DFT results

Task: estimate the HSE06 hybrid DFT result for Nb12WO33 (C2) (+0.5% biaxial strain in the (100) plane).
Answer: theoretical VBM–CBM gap 3.48 eV

Task: estimate the HSE06 hybrid DFT result for Sn2Ge3SSe4 (R3m) (+2.4% biaxial strain in the (10-10) plane).
Answer: theoretical VBM–CBM gap 0.34 eV

Q: What does DFT-LDA give for Rh5Al3 (Cmmm) (on the lattice of Pd5Al3)?
A: The theoretical VBM–CBM gap is 0.00 eV.

Task: estimate the LDA (VWN) result for LuPb (I41/amd) (on the lattice of UPb).
Answer: theoretical VBM–CBM gap 0.00 eV

Task: estimate the SG4 result for Sn6Si3C (I-4m2) (at 4 GPa).
Answer: theoretical VBM–CBM gap 0.00 eV

Q: What does HSE06 hybrid DFT give for SrHOBr (P63mc)?
A: The theoretical VBM–CBM gap is 5.78 eV.

Task: estimate the HSE06 hybrid DFT result for PtCu5 (Cmmm) (at 5 GPa).
Answer: theoretical VBM–CBM gap 0.00 eV

Q: What does HISS+SOC give for VWB4 (Pmmm) (+2% uniaxial strain along [100], other dimensions held)?
A: The theoretical VBM–CBM gap is 0.00 eV.

Q: What does PBEsol+DMFT give for PtCo3B2 (Fmm2)?
A: The theoretical VBM–CBM gap is 0.00 eV.

Task: estimate the vdW-DF result for LaCN2Cl (P2_1/m).
Answer: theoretical VBM–CBM gap 3.35 eV

Task: estimate the PBEsol+DMFT result for FeCo8 (I4/mmm) (-1% uniaxial strain along [100]).
Answer: theoretical VBM–CBM gap 0.00 eV

Q: What does HSE06 hybrid DFT give for ScP (P-6m2)?
A: The theoretical VBM–CBM gap is 0.00 eV.
In the lab, ScP (Fm-3m) shows a band gap of 1.1 eV (p to d gap).

Q: What does HSE12s give for MnGe (P213) (+3% uniaxial strain along [001])?
A: The theoretical VBM–CBM gap is 0.00 eV.
Measurements on unstrained MnGe (P213) find a band gap of 0 eV (a metal, no gap).

Q: What does r2SCAN+rVV10 give for Mn3WO6 (R-3) (remark: not the ground state)?
A: The theoretical VBM–CBM gap is 1.01 eV.

Task: estimate the DFT (PBEsol) result for Pb2Mg2SSe3 (P4mm).
Answer: theoretical VBM–CBM gap 0.89 eV

Task: estimate the MVS result for Pb2FeNbO6 (Fm-3m) (+2.4% uniaxial strain along [110]) (remark: not the ground state).
Answer: theoretical VBM–CBM gap 1.09 eV
In experiments on unstrained PbFe0.5Nb0.5O3 (perovskite, Cm), the band gap is 2.67 eV (ceramic).